{"formula": "monoclinic PbSe₃", "sg": "P2₁/m, #11", "xc": "rev-vdW-DF2", "mean atomic volume [A^3/atom]": 29.3}
{"formula": "orthorhombic Zr₂Ti₂Zn", "sg": "Cmmm, #65", "xc": "PBEsol", "Debye temperature from elastic wave velocities [K]": 303.5}
{"formula": "Co2FeSi", "sg": "Fm-3m", "case": "-1.5% uniaxial strain along [111]", "expt.": "unstrained Co2FeSi (L2_1 full Heusler, Fm-3m): ordered moment = 2.6 μB (for Fe, 300 K, XMCD at L2)", "xc": "PBEsol+SOC", "average DOS within approximately ±0.2 eV of the Fermi level [states/eV per atom]": 1.188, "maximum atom-resolved spin moment [μ_B]": 2.651, "maximum absolute m_orb over all atomic sites [μ_B]": 0.066}
{"formula": "hexagonal potassium bismuthide", "sg": "P6₃/mmc, #194", "case": "external pressure of 2 GPa", "xc": "HSE06@PBE", "computed direct gap Eg,dir [eV]": 0.857}
{"formula": "trigonal Ti₂WPt₃", "sg": "P3m1, #156", "case": "external pressure of 12 GPa", "xc": "r²SCAN-L", "remark": "doubtful: the average over energy may be far from the value at the Fermi level itself, and can even change the other way", "average DOS within approximately ±0.2 eV of the Fermi level [states/eV per atom]": 0.855}
{"formula": "FeCo2Pt5Ni2", "sg": "P2/m", "xc": "LDA (VWN)", "average DOS within approximately ±0.2 eV of the Fermi level [states/eV per atom]": 1.143, "DOS spin polarization near EF [%]": -49.37, "maximum atom-resolved spin moment [μ_B]": 2.873}
{"formula": "tetragonal La₂Ni₂SnSiC₂", "sg": "P4mm, #99", "xc": "PET-OMat-S (machine-learned potential)", "mean atomic volume [A^3/atom]": 17.8}
{"formula": "rhombohedral HgCd₃Se₂Te₂", "sg": "R3m, #160", "xc": "HSE06", "computed band gap [eV]": 0.63}
{"formula": "hexagonal ZrCu₂Si", "sg": "P6₃/mmc, #194", "xc": "PBEsol", "power reflection coefficient at 589 nm [%]": 57.77, "refractive index n (λ = 589 nm)": 4.139, "extinction coefficient κ (λ = 589 nm)": 3.576, "refractive index n (λ = 193 nm)": 1.640, "extinction coefficient κ (λ = 193 nm)": 2.475}
{"formula": "rhombohedral Rb₅LiSbAs", "sg": "R3m, #160", "case": "keeping the K₅LiSbAs lattice", "xc": "HSE06", "CBM effective mass [m_e]": 0.18}
{"formula": "rhombohedral PbCdSTe", "sg": "R3m, #160", "case": "external pressure of 1.5 GPa", "xc": "r²SCAN+rVV10", "computed band gap [eV]": 0.36}
{"formula": "monoclinic Y₅Nb₂O₁₂", "sg": "C2/m, #12", "case": "biaxial ε∥ = +2%, (001) plane", "xc": "PBEsol", "mean atomic volume [A^3/atom]": 13.5}